First-principles data

Al1 B3 Ga2 N6 in R3, No. 146, under 3 GPa; r2SCANh; calculated smallest direct gap 2.831 eV
Si7C6Ge in Cm, at 2 GPa; r2SCAN meta-GGA; volume 12 Å³/atom
Pb1 Si1 in I-4m2, No. 119, same cell size and shape as SiSn; r2SCAN meta-GGA; density of states within about 0.2 eV of the Fermi level 0.380 states/eV per atom; mean Fermi velocity 13.31 10⁵ m/s
Ge3SiC2 in P3m1, at 1 GPa; GFN1-xTB (tight binding); density of states within about 0.2 eV of the Fermi level 0.319 states/eV per atom
O5 Ta2 in Cmmm, No. 65, initial space group P2/m; DFT-LDA; lowest optical phonon at the zone centre (negative if imaginary) 23.74 cm⁻¹; mean electronic relative permittivity 5.511; vs experiment: O5 Ta2 (phase not stated): electronic permittivity = 4.84 (refractive index squared)
GdFeO3-type YVO₃, initial space group P21/c; DFT (PBEsol); net magnetic moment 0.4 μB/atom
wurtzite MgTe in P6₃mc, No. 186; MACE-MPA-0 (machine-learned potential) (remark: without LO-TO splitting); highest zone-center phonon frequency 241 cm-1
Mn7 Nb1 O12 in Cm, No. 8; r2SCAN meta-GGA; net magnetic moment 1.5 μB/atom
Hf1 Mn6 Sn6 in P6/mmm, No. 191, under uniaxial strain of -0.75% in the [0001] direction; DFT (PBEsol); net magnetic moment 1.0 μB/atom
Mo1 Se4 Ta1 in P-6m2, No. 187; rev-vdW-DF2; formation energy -0.7 eV/atom
Ge1 La1 O8 Si1 Ta1 in I-4m2, No. 119, under biaxial strain of -0.75% in the (100) plane; DFT (PBE); energy relative to the unstrained cell 1.871 meV/atom; mean in-plane stress, positive in tension -3.213 GPa
C1 Mo2 Nb2 O3 in P3m1, No. 156, same cell size and shape as Nb₂Mo₂CN₃; rev-vdW-DF2; calculated band gap 0.0 eV
Cd3 In1 in Pm-3m, No. 221, same cell size and shape as Ag₃In; PET-OMat-S (machine-learned potential); bulk modulus 133 GPa
Sb2AlAs3 in P3m1; PBE+D3(BJ) (remark: doubtful: it relaxed to a cell whose proportions differ from the given one's by over 8%); formation energy 0.1 eV/atom
high quartz (SiO₂); BKS (force field); volume 14 Å³/atom; vs experiment: volume = 13.23 Å³/atom (diffraction)
Al2 B6 Ni1 in R-3m, No. 166; MACE-MPA-0 (machine-learned potential) (remark: without LO-TO splitting); highest zone-center phonon frequency 672 cm-1
Ag1 Cu1 S3 Zr1 in Cmcm, No. 63; PET-OMat-S (machine-learned potential) (remark: without LO-TO splitting); highest zone-center phonon frequency 329 cm-1
ordered SnZr₀.₅Ti₀.₅O₃ in Pmm2, No. 25, same cell size and shape as Pb₂ZrTiO₆; DFT (PBE); calculated smallest direct gap 1.566 eV
Ni5 Y1 in P6/mmm, No. 191, (0001) biaxial strain, ε_∥ = +3%, ε_⊥ = 0; WC; density of states within about 0.2 eV of the Fermi level 1.083 states/eV per atom; spin polarisation near the Fermi level -26.64 %; largest spin moment on one atom 0.366 μB
Hf2ZrMoN4 in P4mm; DFT (PBE); volume 11 Å³/atom
Zn7S2Se5 in R3m, +0.75% uniaxial strain along [0001]; Stillinger-Weber (force field); energy relative to the unstrained cell 0.348 meV/atom; uniaxial stress, positive in tension 0.680 GPa
gamma-GaSe in R3m, No. 160, under biaxial strain of +2% in the (0001) plane; DFT (PBEsol); calculated band gap 0.4 eV; vs experiment: unstrained GaSe (R3m): band gap = 2.0 eV
β-Ga2O3 in C2/m, +3% biaxial strain in the (001) plane, other dimensions held; GFN1-xTB (tight binding); energy relative to the unstrained cell 16.98 meV/atom; mean in-plane stress, positive in tension 7.606 GPa
Ge4 Pb1 Sn1 in P2₁, No. 4; DFT (PBE); density of states within about 0.4 eV of the Fermi level 0.103 states/eV per atom